DFT results

We ran DFT (PBE) on hexagonal cadmium selenide and found that its computed Eg^dir is 0.519 eV. Experiment gives it a band gap of 1.7 eV (bulk).
When orthorhombic MnP (Pnma) (+3% uniaxial strain along [010], other dimensions held) is calculated with DFT (PBE) (remark: doubtful), the strain energy is 6.753 meV per atom.
When β-silver iodide (P63mc) is calculated with HSE06+D3(BJ), the computed Eg^dir is 2.536 eV. Experimentally, AgI (P63mc) has a band gap of 2.8 eV.
We ran DFT (r2SCAN) on Ti2VPt (Fm-3m) and found that its elastic Debye temperature θD is 371.8 K.
When a 2D sheet of chromium sulfide bromide is calculated with WC, the E_vac − E_CBM is 5.45 eV.
When CsCl-type cesium auride (at a pressure of 2 GPa) is calculated with DFT (PBEsol), the computed Eg^dir is 0.981 eV.
We ran DFT (PBE) on ZrPtGe (F-43m) and found that its B0 is 154 GPa.
When 2H-chromium diselenide is calculated with rVV10 (remark: without LO-TO splitting), the highest-frequency Γ mode without LO–TO splitting is 382 cm⁻¹.